Task: estimate the r2SCAN result for Mg4TiPt5(110) (space group P4/mmm, tetragonal) (4.1 Å film).
Answer: mean distance to the closest neighbouring atom 2.667 Å, vertical distance between the film's topmost and bottommost nuclei 2.487 Å and shortest interatomic distance 2.586 Å

Q: What does PBEsol give for the (111) surface of CrRh3 (space group Pm-3m) (8.6 Å film)?
A: The surface formation energy is 2.5 J/m2.

Q: What does BEEF-vdW give for LaZn3Si (space group I4mm)?
A: The density of electronic states g(E) within roughly 0.2 eV on either side of the Fermi level is 0.286 states/eV per atom.

Task: estimate the HSE06 result for Ti3CoS6 (space group R-3).
Answer: density of electronic states g(E) within roughly 0.2 eV on either side of the Fermi level 0.506 states/eV per atom

Task: estimate the PBEsol result for AgIn12Bi6(10-11) (space group R-3, rhombohedral) (16.2 Å film).
Answer: density of electronic states g(E) within roughly 0.2 eV on either side of the Fermi level 0.460 states/eV per atom

Task: estimate the GAM result for InGa3AlSb5(010) (space group Cm, monoclinic) (6.6 Å film).
Answer: E_vac − E_CBM 4.3 eV

Task: estimate the HSE06 result for Sc2Se3(010) (space group Fddd, orthorhombic) (5.4 Å film).
Answer: E_vac − E_CBM 3.8 eV

Q: What does r2SCAN give for Ag12Al5Ga (space group P-62m, hexagonal)?
A: The density of electronic states g(E) within roughly 0.4 eV on either side of the Fermi level is 0.262 states/eV per atom and the energy of mixing ΔE_mix (reference states: Ag2Al and Ag2Ga, both in space group P-62m) is 1.273 meV/atom.

Q: What does r2SCAN give for the (001) surface of Gd2SCl4 (space group C2/c) (3.4 Å film)?
A: The net magnetization is 2.0 μB/atom.

Task: estimate the PET-OMat-S (machine-learned potential) result for Ca4MnCu5Ni2As8 (space group I-42m, tetragonal).
Answer: mean atomic volume 18 A^3/atom

Task: estimate the MACE-MPA-0 (machine-learned potential) result for Sc substituting for In (ScIn) in InSb (space group P3m1, trigonal) (1 in 18).
Answer: ΔE_sub -0.4 eV

Task: estimate the HSE06 result for Bi substituting for Sn (BiSn) in GeSiCSn (space group Pmc21, orthorhombic) (1 in 8).
Answer: ΔE_sub 1.4 eV

Task: estimate the optPBE-vdW result for VPd2NiGe2(100) (space group P21/m, monoclinic) (18.6 Å film) (remark: doubtful: it includes the strain energy of another functional's geometry).
Answer: surface formation energy 1.0 J/m2

Task: estimate the SevenNet-0 (machine-learned potential) result for ScAgGa(100) (space group Immm, orthorhombic) (6.7 Å film).
Answer: surface formation energy 1.1 J/m2

Task: estimate the HSE06 result for Zr2N2O(010) (space group C2/m, monoclinic) (4.3 Å film).
Answer: mean distance to the closest neighbouring atom 2.001 Å, vertical distance between the film's topmost and bottommost nuclei 2.484 Å and shortest interatomic distance 1.930 Å

Task: estimate the PBEsol result for Sr2Ag6In (space group P-3m1, trigonal).
Answer: mean atomic volume 22 A^3/atom

Task: estimate the BLYP result for Ba2SeH2 (space group P-3m1, trigonal).
Answer: elastic modulus C13 19.38 GPa, elastic modulus C33 56.65 GPa, elastic modulus C44 20.56 GPa, Poisson's ratio ν_H in the Hill approximation 0.239, polycrystalline longitudinal sound velocity 3.650 km/s and aggregate shear-wave velocity V_S 2.139 km/s

Q: What does PBEsol give for Cu3AgGe4P4S4 (space group R3m, rhombohedral)?
A: The polycrystalline shear modulus in the Voigt-Reuss-Hill approximation is 33.67 GPa, the E_VRH is 89.03 GPa, the elastic modulus C11 is 125.0 GPa, the elastic modulus C12 is 66.12 GPa, the elastic modulus C13 is 52.69 GPa and the elastic modulus C33 is 158.9 GPa.

Q: What does HSE06 give for CaLa2As2(100) (space group P4/mbm, tetragonal) (8.0 Å film)?
A: The theoretical VBM–CBM gap is 0.0 eV.

Task: estimate the N12-SX result for Re substituting for Bi (ReBi) in eulytite (Bi4Si3O12) (1 in 8).
Answer: theoretical widest band gap in the vicinity of the Fermi level 1.898 eV, theoretical ε(lowest unoccupied) − ε(highest occupied) 1.898 eV, net spin magnetization integrated over the cell 2 μ_B and highest spin moment of any atom 2.002 μ_B
Experimentally, undoped Bi4Si3O12 (I-43d) has an optical gap of 4.35 eV (single crystal, transmission cut-off wavelength).

Q: What does PBEsol give for BaMn2C2(101) (space group I4/mmm, tetragonal) (10.2 Å film)?
A: The WF is 3.7 eV.

Task: estimate the PBEsol result for the (11-20) surface of Sc4Pd2NiZn (space group R-3m) (4.6 Å film).
Answer: WF 3.4 eV

Task: estimate the HSE06 result for Rh5Cu(110) (space group P4/mmm, tetragonal) (3.8 Å film) (remark: doubtful: it includes the strain energy of another functional's geometry).
Answer: surface formation energy 2.5 J/m2

Q: What does PBEsol give for In substituting for Sn (site 3 of 3) in Ru5Sn7 (space group I4mm) (1 in 21)?
A: The density of electronic states g(E) within roughly 0.4 eV on either side of the Fermi level is 0.696 states/eV per atom.

Task: estimate the r2SCAN result for a neutral Rh-site vacancy (v_Rh) (site 3 of 3) in V3Rh5 (space group Amm2, orthorhombic) (32-atom cell, Rh-rich).
Answer: E_f 2.8 eV

Task: estimate the PET-OMat-S (machine-learned potential) result for Cs2RbI3Br6 (space group C2/m, monoclinic).
Answer: aggregate shear-wave velocity V_S 0.893 km/s and elastic-constant Debye temperature T_D 84.75 K

Task: estimate the HSE06 result for Rb2CuCl2Br2(001) (space group Cmce, orthorhombic) (3.6 Å film).
Answer: net magnetization 0.1 μB/atom

Q: What does r2SCAN+rVV10 give for MgFe2(10-10) (space group P63/mmc, hexagonal) (12.4 Å film)?
A: The surface formation energy is 1.6 J/m2.

Task: estimate the HISS result for HfZrC(11-20) (space group P3m1, trigonal) (8.2 Å film).
Answer: WF 3.2 eV

Task: estimate the r2SCAN result for La3Ag4Sn2Ge2(110) (space group C2/m, monoclinic) (19.4 Å film).
Answer: surface formation energy 1.1 J/m2

Task: estimate the r2SCAN result for Tl5F3Br2 (space group C2/m, monoclinic).
Answer: directionally averaged hole effective mass (harmonic mean) 0.859 m_e, polycrystalline shear modulus in the Voigt-Reuss-Hill approximation 3.37 GPa, E_VRH 9.18 GPa, Poisson's ratio ν_H in the Hill approximation 0.360 and polycrystalline longitudinal sound velocity 1.466 km/s

Task: estimate the HSE06 result for Ti4NiGe3(100) (space group I4/mcm, tetragonal) (9.7 Å film) (remark: doubtful: it includes the strain energy of another functional's geometry).
Answer: surface formation energy 2.1 J/m2